Calculated properties

[LDA] HfZrSn2S8 [I-4m2], (100) surface, 12.5 Å film: calculated smallest direct gap = 0.439 eV
[HSE12s] cubic Mg2Si(311) slab, thickness t = 22.9 Å: calculated smallest direct gap = 0.368 eV [measured: bulk Mg2Si (Fm-3m): smallest direct gap 2.17 eV]
[LDA] LaSe2 [P21/c], (001) surface, 12.6 Å film: calculated smallest direct gap = 0.994 eV
[GW (G₀W₀@r2SCAN)] rhombohedral BiKSe2(11-20) slab [#160], thickness t = 4.2 Å: calculated smallest direct gap = 4.215 eV [measured: bulk BiKSe2 (alloy, Fm-3m): band gap 0.84 eV (diffuse reflectance)]
[r2SCAN+rVV10] rhombohedral KHS(11-20) slab [#160], thickness t = 12.3 Å: calculated smallest direct gap = 3.591 eV
[HSE06] monoclinic ScY5N6 [#12]: calculated smallest direct gap = 1.576 eV
[HSE06] monoclinic In2S3(100) slab [#11], thickness t = 12.4 Å: calculated smallest direct gap = 2.172 eV [measured: bulk In2S3 (β, I41/amd): smallest direct gap 2.03 eV (300 K, optical)]
[HSE06] monoclinic TaGaO4(110) slab [#12], thickness t = 10.8 Å: calculated smallest direct gap = 5.455 eV
[BEEF-vdW] monoclinic ZrCu2S3 [#11], freestanding sheet, number of layers: 2 (remark: doubtful: the cells may differ in a second way, such as a distortion that only some of them made, so their differences needn't come from the stated change): calculated smallest direct gap = 0.695 eV
[HISS] trigonal Ba2SeH2(10-11) slab [#164], thickness t = 6.9 Å: calculated smallest direct gap = 3.333 eV
[r2SCAN+D3(BJ)] monoclinic Mg2SrI6 [#12], freestanding sheet, number of layers: 2: calculated smallest direct gap = 4.088 eV
[HSE06] RbAgI2 [I-4m2], (100) surface, 6.7 Å film (remark: doubtful: the cell's symmetry or starting geometry may have kept it from a lower structure): calculated smallest direct gap = 2.878 eV
[HSE06] PoGa2Se4 [I4/m], (100) surface, 7.5 Å film: calculated smallest direct gap = 2.348 eV
[HSE06] orthorhombic TaTlSe3(010) slab [#62], thickness t = 7.2 Å: calculated smallest direct gap = 2.385 eV
[HSE06] monoclinic CrYLaN4(100) slab [#11], thickness t = 10.5 Å: calculated smallest direct gap = 2.098 eV
[HSE06] monoclinic Al3Ga2AsSb4 [#8]: calculated smallest direct gap = 1.123 eV
[HSE06] trigonal K2SiH6(11-20) slab, thickness t = 5.3 Å: calculated smallest direct gap = 2.440 eV
[r2SCAN] monoclinic GeO2: calculated smallest direct gap = 2.906 eV [measured: GeO2 (rutile, P42/mnm): band gap 4.68 eV (10 K, optical absorption)]
[HSEsol] Rb2NaAs [P63/mmc], (11-20) surface, 10.8 Å film: calculated smallest direct gap = 0.574 eV
[HSE06] tetragonal Zn3BeTe4(100) slab [#121], thickness t = 8.9 Å: calculated smallest direct gap = 1.716 eV
[PBEsol] K2NaScF6, (100) film, about 12 Å thick, with H for the outermost F: calculated smallest direct gap = 2.964 eV
[LDA] In2HfSiO7 [Cm], (010) surface, 13.2 Å film: calculated smallest direct gap = 2.594 eV
[optB88-vdW] orthorhombic ordered Na0.8Li0.2I [#71]: calculated smallest direct gap = 3.921 eV
[HSE06+D3] rhombohedral ZnYPS [#166], freestanding sheet, number of layers: 2: calculated smallest direct gap = 2.010 eV, hole mass (harmonic mean over directions) = 0.229 m_e
[HSE06] ilmenite-type ZnGeO3 [R-3], (10-11) surface, 16.5 Å film: calculated smallest direct gap = 3.621 eV
[PBEsol+D3(BJ)] monoclinic ZnNa2PH [#11]: calculated smallest direct gap = 1.558 eV
[optB86b-vdW] Al5P2AsSb2 [Imm2]: calculated smallest direct gap = 0.757 eV
[r2SCAN+D3(BJ)] monoclinic InYI6 [#5], freestanding sheet, number of layers: 2: calculated smallest direct gap = 2.141 eV
[HSE06] AgGaO2 [Pna21], (100) surface, 8.2 Å film: calculated smallest direct gap = 1.980 eV [measured: bulk AgGaO2 (Pna21): band gap 2.19 eV (powder)]
[LAK] zinc-blende BePo(110) slab, thickness t = 6.2 Å: calculated smallest direct gap = 2.248 eV
[r2SCAN] monoclinic KICl2(001) slab [#15], thickness t = 4.3 Å: calculated smallest direct gap = 3.024 eV
[HISS] cubic NiSeS(001) slab [#198], thickness t = 5.7 Å (remark: doubtful): calculated smallest direct gap = 1.964 eV